Formula	Space group	System	Functional	Atomic volume [Å3/atom]	expt.
NS	P21/c	at 6 GPa	HSE06+D3	14	-
TiTaMo2Ge2	P4mm	-	PBEsol	16	-
Ti4Bi2SbAs5	Pm	-	r²SCAN	19	-
Co2ZrGe2	I4/mmm	(110) biaxial strain, ε = +1.6%	r²SCAN	15	-
Au4SnSb	P4mm	-	HSE06	21	-
Si2CGe	Pmn21	+1.2% uniaxial strain along [010]	LDA	14	-
ordered Sc0.5In0.5N	P-4m2	+1.5% [001] uniaxial strain	PBEsol	15	-
HfPtSSe3	P3m1	-	r2SCAN+D3(BJ)	23	-
Na2NiZnO4	P2/m	-	r²SCAN	10	-
AlCuN	P4/nmm	pressure: 12 GPa	HSE06	9	-
Ir3In2Al	P4/mmm	-	PBEsol	15	-
Cd5S3SeTe	R3m	-	PBEsol	27	-
LaScF6	Fm-3m	-	HSE06	21	-
HgZn3S3Te	R3m	-0.8% [1-100] uniaxial strain	r²SCAN	23	-
MgCdGe2As4	I-4	at 3 GPa	vdW-DF2	26	-
strontium aluminate	Ama2	-	SevenNet-0 (machine-learned potential)	14	SrAl2O4 (P21): volume 13.71 Å³/atom (diffraction)